compound, symmetry, system, method, remark, highest zone-center phonon frequency [cm-1], expt.
Cd2SnRb2Te4, C2/m, -, DFT-r2SCAN, without LO-TO splitting, 162, -
3R beta-CuCNS, R3m, -, DFT-PBEsol, without LO-TO splitting, 2191, "highest zone-centre phonon 2173 cm⁻¹ (3-layer polytype, powder, Raman)"
ω-Ti, -, -, DFT (LDA), without LO-TO splitting, 226, -
NiCuYB2C, I-4m2, -, SevenNet-l3i5 (machine-learned potential), without LO-TO splitting, 1277, -
ordered MgSe0.8Te0.2, R3m, -, SevenNet-0 (machine-learned potential), without LO-TO splitting, 294, -
Ga3Ru2, I4/mmm, -, DFT-r2SCAN, without LO-TO splitting, 241, -
In4Sc3Si2, P-62m, -, PET-MAD-S 1.6 (machine-learned potential), without LO-TO splitting, 258, -
Ga4Al2NSb5, P3m1, -, DFT-PBEsol, without LO-TO splitting, 575, -
Y4O4I3Br, Cm, -, r2SCAN+D3(BJ), without LO-TO splitting, 527, -
rock-salt ZnO, Fm-3m, -1% strain applied along the [001] axis, DFT-PBEsol, without LO-TO splitting, 272, "ZnO (P63mc): highest zone-centre phonon 552 cm⁻¹ (the silent B1 mode, at 10 K, by inelastic neutron scattering, on a single crystal)"
Sr2BaO3, Immm, -, rigid-ion Morse (force field), without LO-TO splitting, 503, -
BSi2As, I-42d, -0.75% (001) biaxial strain, DFT-r2SCAN, without LO-TO splitting, 765, -
Rh2Sb, Fm-3m, -, DFT-PBEsol, without LO-TO splitting, 234, -
SnZrHfSe6, R3, -, rVV10, without LO-TO splitting, 220, -
Rh2SrAs2, P3221, -, PET-MAD-S 1.6 (machine-learned potential), without LO-TO splitting, 315, -
AlB2-type NbB2, P6/mmm, -1.6% (10-10) biaxial strain, DFT-r2SCAN, without LO-TO splitting, 850, -
RbIF2, P63/mmc, -, PBEsol+D3(BJ), without LO-TO splitting, 479, -
NaBeAs, P4/nmm, -, DFT-HSE06, without LO-TO splitting, 549, -
Ga2Ir2YMg, P-3m1, "+2% (0001) biaxial strain, out-of-plane dimension fixed", DFT-HSE06, without LO-TO splitting, 288, -
AuNbTi, P4/nmm, +2.4% strain applied along the [100] axis, DFT-r2SCAN, without LO-TO splitting, 243, -
HgPtTi, P4/nmm, at the lattice parameters of TiPtAu, DFT-HSE06, without LO-TO splitting, 309, -
AuAg2K3Cl6, C2/m, -, DFT-HSE06, without LO-TO splitting, 337, -
WNb2Al9, Fmmm, -, PET-MAD-S 1.6 (machine-learned potential), without LO-TO splitting, 390, -
InPd3, Pm-3m, +2% strain applied along the [001] axis, DFT-PBEsol, without LO-TO splitting, 205, -